First-principles data

crystal	space group	theory	remark	result	lab value
CaZnBiF	No. 129	PET-MAD-S 1.6 (machine-learned potential)	doubtful: the cell is unstable against strain in DFT	Hill shear modulus 7.37 GPa; polycrystalline Young's modulus (Hill) 21.05 GPa; elastic stiffness c11 108.7 GPa; elastic stiffness c12 11.31 GPa; elastic stiffness c13 34.71 GPa; elastic stiffness c33 60.74 GPa	-
TaMoN$_2$	No. 123	PET-OMat-S (machine-learned potential)	-	Hill shear modulus 83.52 GPa; polycrystalline Young's modulus (Hill) 230.8 GPa; elastic stiffness c11 428.1 GPa; elastic stiffness c12 362.1 GPa; elastic stiffness c13 183.7 GPa; elastic stiffness c33 614.9 GPa	-
Cu$_2$Zn$_3$O$_5$	No. 160	SevenNet-l3i5 (machine-learned potential)	-	Hill shear modulus 15.48 GPa; polycrystalline Young's modulus (Hill) 44.64 GPa; elastic stiffness c11 174.5 GPa; elastic stiffness c12 121.5 GPa; elastic stiffness c13 99.06 GPa; elastic stiffness c33 159.6 GPa	-
Hf$_3$ZrN$_4$	No. 221	MACE-MPA-0 (machine-learned potential)	-	Hill shear modulus 125.8 GPa; polycrystalline Young's modulus (Hill) 327.4 GPa; elastic stiffness c11 505.1 GPa; elastic stiffness c12 160.5 GPa; elastic stiffness c44 101.7 GPa; Poisson's ratio (Voigt–Reuss–Hill average) 0.302	-
Na$_2$Al$_2$SiSn	No. 99	PET-OMat-S (machine-learned potential)	-	Hill shear modulus 16.66 GPa; polycrystalline Young's modulus (Hill) 42.76 GPa; elastic stiffness c11 58.63 GPa; elastic stiffness c12 27.47 GPa; elastic stiffness c13 17.67 GPa; elastic stiffness c33 54.46 GPa	-
HO	P41212	SevenNet-l3i5+D3(BJ) (machine-learned potential)	-	Hill shear modulus 12.35 GPa; polycrystalline Young's modulus (Hill) 29.83 GPa; elastic stiffness c11 76.65 GPa; elastic stiffness c12 17.61 GPa; elastic stiffness c13 9.76 GPa; elastic stiffness c33 7.96 GPa	-
MgScInC	No. 187	SevenNet-l3i5 (machine-learned potential)	-	Hill shear modulus 25.61 GPa; polycrystalline Young's modulus (Hill) 66.24 GPa; elastic stiffness c11 107.3 GPa; elastic stiffness c12 29.82 GPa; elastic stiffness c13 31.46 GPa; elastic stiffness c33 83.78 GPa	-
AuGaO$_2$	No. 166	MACE-MPA-0 (machine-learned potential)	-	Hill shear modulus 48.36 GPa; polycrystalline Young's modulus (Hill) 129.2 GPa; elastic stiffness c11 180.6 GPa; elastic stiffness c12 80.35 GPa; elastic stiffness c13 90.22 GPa; elastic stiffness c33 359.4 GPa	-
SnSi$_2$	No. 8	GFN1-xTB (tight binding)	-	Hill shear modulus 30.97 GPa; polycrystalline Young's modulus (Hill) 81.64 GPa	-
CdSb$_4$Te$_7$	No. 164	rVV10	doubtful	Hill shear modulus 16.41 GPa; polycrystalline Young's modulus (Hill) 42.99 GPa; elastic stiffness c11 67.17 GPa; elastic stiffness c12 26.67 GPa; elastic stiffness c13 27.59 GPa; elastic stiffness c33 46.51 GPa	-
CoAl$_2$B$_6$	No. 166	MACE-MPA-0 (machine-learned potential)	not the ground state	Hill shear modulus 57.99 GPa; polycrystalline Young's modulus (Hill) 160.3 GPa; elastic stiffness c11 428.8 GPa; elastic stiffness c12 208.7 GPa; elastic stiffness c13 127.2 GPa; elastic stiffness c33 313.3 GPa	-
Ba$_2$MgCrO$_6$	No. 123	CHGNet 0.3.0 (machine-learned potential)	-	Hill shear modulus 41.20 GPa; polycrystalline Young's modulus (Hill) 107.5 GPa; elastic stiffness c11 157.7 GPa; elastic stiffness c12 65.71 GPa; elastic stiffness c13 65.80 GPa; elastic stiffness c33 120.3 GPa	-
Cd$_2$ZnSe$_2$Te	No. 71	PET-OMat-S (machine-learned potential)	-	Hill shear modulus 22.19 GPa; polycrystalline Young's modulus (Hill) 58.73 GPa	-
VTaSi$_2$	No. 166	MACE-MPA-0 (machine-learned potential)	-	Hill shear modulus 64.74 GPa; polycrystalline Young's modulus (Hill) 164.9 GPa; elastic stiffness c11 219.1 GPa; elastic stiffness c12 48.34 GPa; elastic stiffness c13 102.6 GPa; elastic stiffness c33 150.3 GPa	-
PbGe$_5$	No. 119	PET-MAD-S 1.6 (machine-learned potential)	-	Hill shear modulus 28.64 GPa; polycrystalline Young's modulus (Hill) 73.09 GPa; elastic stiffness c11 95.16 GPa; elastic stiffness c12 29.20 GPa; elastic stiffness c13 39.51 GPa; elastic stiffness c33 82.78 GPa	-
Al2PAs	R3m	GFN1-xTB (tight binding)	-	Hill shear modulus 33.58 GPa; polycrystalline Young's modulus (Hill) 86.62 GPa; elastic stiffness c11 121.9 GPa; elastic stiffness c12 47.33 GPa; elastic stiffness c13 38.14 GPa; elastic stiffness c33 127.7 GPa	-
Cu$_2$InGaO$_4$	No. 164	MACE-MPA-0+D3(BJ) (machine-learned potential)	-	Hill shear modulus 42.45 GPa; polycrystalline Young's modulus (Hill) 115.1 GPa; elastic stiffness c11 176.7 GPa; elastic stiffness c12 82.00 GPa; elastic stiffness c13 94.38 GPa; elastic stiffness c33 360.4 GPa	-
FePd	No. 166	EAM (force field)	-	Hill shear modulus 52.84 GPa; polycrystalline Young's modulus (Hill) 143.8 GPa; elastic stiffness c11 269.6 GPa; elastic stiffness c12 135.7 GPa; elastic stiffness c13 113.7 GPa; elastic stiffness c33 282.3 GPa	-
Zn$_2$SnGeO$_6$	No. 146	rigid-ion Morse (force field)	-	Hill shear modulus 108.8 GPa; polycrystalline Young's modulus (Hill) 278.4 GPa; elastic stiffness c11 362.1 GPa; elastic stiffness c12 133.1 GPa; elastic stiffness c13 133.6 GPa; elastic stiffness c33 363.8 GPa	-
GeSiO$_4$	No. 65	GGA-PBE	-	Hill shear modulus 157.2 GPa; polycrystalline Young's modulus (Hill) 386.1 GPa	-
pyrite-type PtP2	Pa-3	MACE-MPA-0 (machine-learned potential)	-	Hill shear modulus 106.9 GPa; polycrystalline Young's modulus (Hill) 268.3 GPa; elastic stiffness c11 392.1 GPa; elastic stiffness c12 77.25 GPa; elastic stiffness c44 82.17 GPa; Poisson's ratio (Voigt–Reuss–Hill average) 0.255	-
Bi$_2$O$_2$Se	No. 139	AM05	-	Hill shear modulus 35.45 GPa; polycrystalline Young's modulus (Hill) 93.23 GPa; elastic stiffness c11 159.2 GPa; elastic stiffness c12 73.75 GPa; elastic stiffness c13 45.66 GPa	Young's modulus 59.9 GPa
cubic SrTiO$_3$	No. 221	GGA-PBE	-	Hill shear modulus 108.7 GPa; polycrystalline Young's modulus (Hill) 268.6 GPa; elastic stiffness c11 312.5 GPa; elastic stiffness c12 97.52 GPa; elastic stiffness c44 109.5 GPa	shear modulus 117 GPa (perovskite, isotropic aggregate), Young's modulus 285 GPa, C11 319 GPa (cubic perovskite, 298 K), C12 100.64 GPa (cubic, single crystal, 298 K), C44 123.6 GPa (cubic, single crystal)
Sc4AlN5	Immm	SevenNet-0 (machine-learned potential)	-	Hill shear modulus 112.9 GPa; polycrystalline Young's modulus (Hill) 287.5 GPa; Poisson's ratio (Voigt–Reuss–Hill average) 0.274; longitudinal sound speed in the polycrystalline material 9.266 km s⁻¹; transverse sound velocity v$_t$ of the polycrystalline aggregate 5.173 km s⁻¹; Debye temperature Θ$_D$ from the average sound velocity 773.3 K	-
Hg$_8$S$_7$Se	No. 156	PET-OMat-S (machine-learned potential)	-	Hill shear modulus 16.51 GPa; polycrystalline Young's modulus (Hill) 44.34 GPa; elastic stiffness c11 70.08 GPa; elastic stiffness c12 39.32 GPa; elastic stiffness c13 30.73 GPa; elastic stiffness c33 81.09 GPa	-
PbGe$_3$	No. 63	LDA	-	Hill shear modulus 26.85 GPa; polycrystalline Young's modulus (Hill) 69.14 GPa; Poisson's ratio (Voigt–Reuss–Hill average) 0.288; longitudinal sound speed in the polycrystalline material 3.696 km s⁻¹; transverse sound velocity v$_t$ of the polycrystalline aggregate 2.018 km s⁻¹; Debye temperature Θ$_D$ from the average sound velocity 224.0 K	-
InGaN2	P3m1	GGA-PBEsol	-	Hill shear modulus 71.52 GPa; polycrystalline Young's modulus (Hill) 185.8 GPa; elastic stiffness c11 249.0 GPa; elastic stiffness c12 106.0 GPa; elastic stiffness c13 92.15 GPa	-
Mg7Zr	Fm-3m	MACE-MPA-0 (machine-learned potential)	-	Hill shear modulus 20.22 GPa; polycrystalline Young's modulus (Hill) 52.29 GPa; elastic stiffness c11 52.32 GPa; elastic stiffness c12 36.99 GPa; elastic stiffness c44 37.80 GPa; Poisson's ratio (Voigt–Reuss–Hill average) 0.293	-
VNb$_2$GeSi$_5$	No. 107	PET-OMat-S (machine-learned potential)	-	Hill shear modulus 98.91 GPa; polycrystalline Young's modulus (Hill) 243.8 GPa; elastic stiffness c11 208.8 GPa; elastic stiffness c12 144.7 GPa; elastic stiffness c13 89.37 GPa; elastic stiffness c33 305.6 GPa	-
PtPdNi2Ge4	Pm	MACE-MPA-0 (machine-learned potential)	-	Hill shear modulus 45.55 GPa; polycrystalline Young's modulus (Hill) 121.8 GPa	-
Li$_2$Al$_4$PtNi	No. 166	PET-OMat-S (machine-learned potential)	-	Hill shear modulus 62.79 GPa; polycrystalline Young's modulus (Hill) 158.8 GPa; elastic stiffness c11 220.2 GPa; elastic stiffness c12 69.72 GPa; elastic stiffness c13 45.24 GPa; elastic stiffness c33 249.9 GPa	-
Ta$_2$CrMoP$_4$	No. 6	PET-OMat-S (machine-learned potential)	-	Hill shear modulus 83.04 GPa; polycrystalline Young's modulus (Hill) 208.2 GPa; Poisson's ratio (Voigt–Reuss–Hill average) 0.254; longitudinal sound speed in the polycrystalline material 5.360 km s⁻¹; transverse sound velocity v$_t$ of the polycrystalline aggregate 3.079 km s⁻¹; Debye temperature Θ$_D$ from the average sound velocity 412.7 K	-